Simulation summary

crystal & space group & case & theory & remark & work function Φ [eV] & experiment \\
\hline
FeNi & - & (101) film, about 8 Å thick & DFT (PBEsol) & - & 5.01 & - \\
orthorhombic LiTaO$_{3}$ (lithium tantalate) & Cmcm, orthorhombic & (010) surface, 3.8 Å film & DFT (PBEsol) & - & 5.54 & - \\
MoSi2-type Ti2Pd & I4/mmm & (100) surface, 6.2 Å film & DFT (PBEsol) & - & 3.72 & - \\
(100)-oriented cubic palladium diselenide surface & - & 9.3 Å film & DFT (r2SCAN) & - & 4.97 & PdSe2 (puckered pentagonal layered, Pbca): work function = 4.88 eV (film, 20 layers, Kelvin probe force microscopy) \\
ThPb & - & (11-20) film, about 9 Å thick, with In for the outermost Pb & DFT (PBEsol) & - & 3.28 & - \\
MgIn2 & - & (010) film, about 9 Å thick ({001} on the underlying tetragonal axes) & PBEsol+D3 & - & 4.00 & - \\
(010)-oriented orthorhombic Ge$_{3}$PbSi$_{2}$ surface & Imm2, orthorhombic & 12.2 Å film & DFT (PBE) & - & 4.44 & - \\
(001)-oriented orthorhombic Cd$_{3}$SSe$_{2}$ surface & Immm, orthorhombic & 5.9 Å film & DFT (LDA) & doubtful & 5.31 & - \\
Br$_{6}$GeMg & - & Fe dopant on a Ge site (Fe$_\text{Ge}$) in a sheet, 1 in 4 & revPBE & doubtful & 6.67 & - \\
Bi2Sb2SeSTe4 & - & Pb substituting for Sb (site 2 of 2) in a sheet, 1 in 4 & PBEsol+D3 & doubtful & 5.83 & - \\
hexagonal TaP (tantalum phosphide) & P$\bar{6}$m2, hexagonal & (11$\bar{2}$0) surface, 9.9 Å film & RPBE & - & 3.99 & - \\
(11$\bar{2}$0)-oriented trigonal GeIr$_{2}$Pd$_{2}$Si surface & P3m1, trigonal & 6.2 Å film & DFT (LDA) & - & 5.02 & - \\
WSi2 & - & (001) film, about 8 Å thick, with Ge for the outermost Si & DFT (r2SCAN) & - & 4.62 & - \\
(110)-oriented half-Heusler NiSbSc surface & F$\bar{4}$3m, cubic & 10.7 Å film & DFT (PBEsol) & - & 3.93 & - \\
(110)-oriented B2 ruthenium aluminide surface & - & 4.2 Å film & DFT (PBEsol) & - & 4.81 & - \\
(001)-oriented ε-FeSi-type nickel monosilicide surface & - & 8.9 Å film & DFT (PBE) & - & 4.71 & NiSi (Pnma): work function = 4.84 eV \\
trigonal Hf$_{3}$Se$_{8}$Sn & P$\bar{3}$m1, trigonal & sheet, 1 layer & PBE+D3(BJ) & - & 5.65 & - \\
(101)-oriented C16 RhZr$_{2}$ surface & - & 8.4 Å film & r²SCAN+SOC & - & 3.68 & - \\
InSn & - & (010) film, about 10 Å thick ({110} on the underlying cubic axes) & PBE+D3 & - & 3.94 & - \\
(101)-oriented tetragonal CuIr$_{2}$ surface & I4/mcm, tetragonal & 8.8 Å film & PW91 & - & 5.07 & - \\
hexagonal Ti (titanium) & P6/mmm, hexagonal & (10$\bar{1}$0) surface, 10.6 Å film & DFT (PBE) & - & 3.51 & Ti (P63/mmc): work function = 4.1 eV (photoelectric) \\
(001)-oriented marcasite iron ditelluride surface & - & 9.7 Å film & vdW-DF-cx & - & 4.71 & - \\
WTe$_{2}$ (tungsten telluride) & - & In dopant on a W site (In$_\text{W}$) in a sheet, 25% In & DFT (r2SCAN) & - & 4.61 & - \\
NiAs-type IrSn & P63/mmc & (10-10) surface, 6.9 Å film & DFT (r2SCAN) & - & 4.46 & - \\
TiNbRu4Al2 & R-3m & (10-10) surface, 5.0 Å film & DFT (r2SCAN) & - & 4.17 & - \\
BiSbTe$_{3}$ & - & Pb dopant on a Bi site (Pb$_\text{Bi}$) in a sheet, 1 in 4 & DFT (r2SCAN) & - & 5.21 & - \\
MgZnO2 & - & (110) film, about 8 Å thick ({100} on the underlying cubic axes), with Fe for the outermost Zn & DFT (PBEsol) & - & 2.71 & - \\
graphite (C) & P63/mmc & sheet, 1 layer & r²SCAN+rVV10 & doubtful & 4.28 & C (graphene monolayer, P63/mmc): work function = 4.65 eV (monolayer, ultraviolet photoemission spectroscopy) \\
(001)-oriented tetragonal Bi$_{2}$GaIn surface & P$\bar{4}$m2, tetragonal & 4.7 Å film & DFT (PBEsol) & doubtful: the k-mesh, or the interpolation on it, may be too coarse & 4.37 & - \\
(010)-oriented orthorhombic AuCuIn$_{8}$ surface & C222, orthorhombic & 12.2 Å film & DFT (PBE) & - & 3.96 & - \\
monoclinic RhSi (rhodium silicide) & P2$_{1}$/c, monoclinic & (001) surface, 5.1 Å film & RPBE & - & 4.45 & - \\
(110)-oriented tetragonal BiPb surface & P4/mmm, tetragonal & 7.3 Å film & DFT (PBEsol) & - & 4.01 & - \\